Calculations on Ca2TeS (P4/mmm) with DFT-PBEsol yield a longitudinal sound speed in the polycrystalline material of 4.925 km s⁻¹, a polycrystalline transverse sound velocity of 2.905 km s⁻¹ and a Debye temperature from elastic constants of 319.0 K. With DFT-PBEsol, we obtain for AlBNP (P3m1) (uniaxial strain ∥ [1-100]: -1%) a longitudinal sound speed in the polycrystalline material of 10.44 km s⁻¹, a polycrystalline transverse sound velocity of 6.177 km s⁻¹ and a Debye temperature from elastic constants of 906.3 K. With PET-OMAD-S (machine-learned potential), we obtain for fcc copper (external pressure of 3 GPa) a longitudinal sound speed in the polycrystalline material of 5.026 km s⁻¹, a polycrystalline transverse sound velocity of 2.424 km s⁻¹ and a Debye temperature from elastic constants of 363.5 K. Measurements on Cu (Fm-3m) at ambient pressure find a longitudinal speed of sound of 4.76 km/s (polycrystal, 295 K) and a transverse speed of sound of 2300 m/s (298 K). Measurements on Cu (fcc, Fm-3m) at ambient pressure find a Debye temperature of 340 K. With PET-OMAD-S (machine-learned potential), we obtain for rock-salt scandium monoselenide a longitudinal sound speed in the polycrystalline material of 5.375 km s⁻¹, a polycrystalline transverse sound velocity of 2.826 km s⁻¹ and a Debye temperature from elastic constants of 348.7 K. Calculations on VCoSi (F-43m) with PET-OMat-S (machine-learned potential) yield a longitudinal sound speed in the polycrystalline material of 7.434 km s⁻¹, a polycrystalline transverse sound velocity of 4.079 km s⁻¹ and a Debye temperature from elastic constants of 571.8 K. Calculations on rock-salt indium(III) nitride (Fm-3m) with PET-OMat-S (machine-learned potential) yield a longitudinal sound speed in the polycrystalline material of 5.758 km s⁻¹, a polycrystalline transverse sound velocity of 3.327 km s⁻¹ and a Debye temperature from elastic constants of 466.5 K. Experiment gives InN (P63mc) a Debye temperature of 660 K (calorimetric, fit over narrow temperature range, heat capacity Debye fit). With PET-OMAD-S (machine-learned potential), we obtain for rock-salt LaP (Fm-3m) (at 8 GPa) a longitudinal sound speed in the polycrystalline material of 4.582 km s⁻¹, a polycrystalline transverse sound velocity of 1.889 km s⁻¹ and a Debye temperature from elastic constants of 219.2 K. Calculations on half-Heusler lithium zinc arsenide with PET-OMAD-S (machine-learned potential) yield a longitudinal sound speed in the polycrystalline material of 4.843 km s⁻¹, a polycrystalline transverse sound velocity of 2.935 km s⁻¹ and a Debye temperature from elastic constants of 376.1 K.